First-principles data

* Nb5Mo3 [No. 123]: DFT (LDA) reflectance at 589 nm 61.19 %, refractive index at 589 nm 3.671, extinction coefficient at 589 nm 4.002, refractive index at 193 nm 0.953, extinction coefficient at 193 nm 3.126
* Ti4GaAlN2 [No. 187]: DFT-PBEsol density of states within about 0.2 eV of the Fermi level 0.432 states/eV per atom
* Ba4CuAgSb2O8 [I4/mmm]: BLYP calculated band gap 0.00 eV
* CoPt2 [No. 139], -1% biaxial strain in the (001) plane: MEAM (force field) volume 13.9 Å³/atom
* MgGeIn2Ga2O8 [No. 8]: GAM hole mass (harmonic mean over directions) 1.998 m_e
* In3Al3As4P2 [Cm]: PET-MAD-S 1.6 (machine-learned potential) volume 24.7 Å³/atom
* Cs2ReF6 [No. 164]: DFT (LDA) volume 17.0 Å³/atom
* TaPdAg [No. 107]: MACE-MPA-0 (machine-learned potential) (remark: without LO-TO splitting) top optical phonon 187 cm-1
* Mo5Al2C3 [No. 166], on the lattice of V5Al2C3: DFT-PBEsol density of states within about 0.2 eV of the Fermi level 0.601 states/eV per atom
* EuMg2Ge2 [No. 139]: DFT-r2SCAN volume 22.3 Å³/atom
* NiSnSe3 [C2/m]: DFT-HSE06 calculated band gap 1.48 eV
* L12 NbRu3 [No. 221]: PET-OMat-S (machine-learned potential) volume 14.8 Å³/atom
* CrRh2S4 [No. 227]: SCAN+rVV10 (remark: doubtful: the average over energy may be far from the value at the Fermi level itself, and can even change the other way) density of states within about 0.4 eV of the Fermi level 0.580 states/eV per atom
* ordered Cs0.5Rb0.5O [No. 15], on the lattice of CsKO2: sX-LDA calculated smallest direct gap 3.391 eV
* La4PtNi2Pd [No. 25]: DFT-r2SCAN volume 24.2 Å³/atom
* TaMnIr2 [No. 47], at 2 GPa: DFT-r2SCAN (remark: not the ground state) net moment 0.11 μB/atom
* In5AlSb6 [No. 6]: vdW-DF (remark: doubtful: it includes the strain energy of another functional's geometry) energy of formation -0.12 eV/atom
* Ca2Zn2GeSn [No. 187]: SG4 density of states within about 0.2 eV of the Fermi level 0.194 states/eV per atom
* V8CrMo3 [No. 12], +1.5% biaxial strain in the (100) plane: DFT-r2SCAN lattice constant a 8.601 Å, lattice constant b 6.129 Å, lattice constant c 6.677 Å, density 7.478 g/cm³, mean distance to the nearest neighbour 2.573 Å, shortest distance from V to its first shell of neighbours 2.543 Å
* Mn7Ni [No. 47]: DFT-PBEsol (remark: doubtful) volume 10.5 Å³/atom
* TaRu6Al5 [No. 65]: rev-vdW-DF2 (remark: doubtful: it includes the strain energy of another functional's geometry) energy of formation -0.65 eV/atom
* B-Ta2O5 [No. 15], +2% biaxial strain in the (100) plane, other dimensions held: DFT-HSE06 calculated smallest direct gap 4.699 eV, energy relative to the unstrained cell 9.325 meV/atom, mean in-plane stress, positive in tension 6.431 GPa; vs measured: unstrained Ta2O5 (Amm2): band gap 4.0 eV (powder, diffuse reflectance)
* Sc3Au2Zn [P4/mmm]: DFT-r2SCAN energy of formation -0.73 eV/atom
* B8 BaO, at 8 GPa: DFT-HSE06 lattice constant a 3.662 Å, lattice constant c 6.427 Å, density 6.822 g/cm³, mean distance to the nearest neighbour 2.656 Å, shortest distance from Ba to its first shell of neighbours 2.656 Å, longest distance from Ba to its first shell of neighbours 2.656 Å; vs measured: BaO (Fm-3m) at ambient pressure: density 5.992 g/cm³